Computed values

We ran optB86b-vdW on chalcopyrite copper gallium ditelluride (+1.5% uniaxial deformation along [001]) (remark: doubtful: the gap is so narrow that the bands may be crossed or inverted) and found that its calculated lowest direct band-gap energy E_dir is 0.118 eV. Experimentally, unstrained CuGaTe2 (I-42d) has a band gap of 1.2 eV.
We ran PBE+D3(BJ) on W4S3Se5 in P3m1, No. 156 (-1% isotropic strain within the (0001) plane) and found that its calculated lowest direct band-gap energy E_dir is 1.428 eV.
When CuAu-type GaInP2 is calculated with r2SCANh, the calculated lowest direct band-gap energy E_dir is 1.955 eV. In experiments on Ga0.5In0.5P (alloy, F-43m), the band gap is 1.9 eV (298 K, direct, disordered, lattice-matched to GaAs, spectroscopic ellipsometry).
When SbSBr (antimony sulfide bromide) in Pnma, No. 62 (+0.75% isotropic strain within the (001) plane) is calculated with PBE+D2, the calculated lowest direct band-gap energy E_dir is 1.804 eV. In experiments on unstrained SbSBr (Pnma), the optical gap is 2.2 eV (approximate, light absorption).
When lanthanum scandium indium oxide (La2ScInO6) in P2_1/c, No. 14 (sheared by +3.38% between the [010] and [001] axes) is calculated with LDA (VWN), the calculated lowest direct band-gap energy E_dir is 3.386 eV.
We ran HSE06@PBE on wurtzite ZnS in P63mc (+1.5% uniaxial strain along [1-100]) and found that its calculated lowest direct band-gap energy E_dir is 3.151 eV. In experiments on unstrained ZnS (2H, P63mc), the band gap is 3.91 eV (2 K, gap at Gamma).
We ran GW (G0W0 from PBEsol) on Zn2SSe in P-4m2, No. 115 (+1.6% isotropic strain within the (110) plane) and found that its calculated lowest direct band-gap energy E_dir is 2.244 eV.
We ran PBE0@PBE on tetragonal strontium zirconium trioxide and found that its calculated lowest direct band-gap energy E_dir is 6.405 eV.